Computed values

ErZrCo2 [Fm-3m], +3% biaxial strain in the (110) plane by HSE06 => average volume per atom 18.9 Å^3/atom
TaNbPdSe6 [Cm] by r2SCAN+rVV10 => E_form -0.80 eV/atom
chalcopyrite CuBSe2 [I-42d] by SOGGA11-X => calculated electronic band gap 4.34 eV
K5PdAgO2 [P4/mmm], uniaxial strain ∥ [001]: -1% by MACE-MPA-0 (machine-learned potential) => elastic strain energy 0.443 meV per atom, uniaxial stress σ (positive in tension) -0.488 GPa
Mg2TeSO8 [P-4m2] by HSE06 => calculated electronic band gap 5.19 eV
Sc5HfN5 [C2/m], at 3 GPa by r2SCAN => average volume per atom 12.3 Å^3/atom
AgSbTe2 [Cmmm] by PBEsol => average volume per atom 26.7 Å^3/atom [lab value: AgSbTe2 (P4/mmm): volume 27.91 Å³/atom (293 K, diffraction)]
LiCuSe [P63/mmc] by SevenNet-l3i5 (machine-learned potential) => lowest q = 0 optical phonon frequency ν_opt (minus sign if imaginary) -44.88 cm-1
Ti2Nb2C3 [C2/m] by RPA@r2SCAN => E_form -0.78 eV/atom
TiCu2Al5 [I4/mmm] by r2SCAN => average volume per atom 14.2 Å^3/atom
CoPd2IrGe8 [C2], under 6 GPa by LDA => calculated electronic band gap 0.00 eV
CoPt2AgAl4 [Pmmm] by r2SCAN => density of electronic states g(E) within roughly 0.2 eV on either side of the Fermi level 0.276 states/eV per atom, spin polarization near EF -5.03 %, maximum site-projected spin moment 1.133 μ_B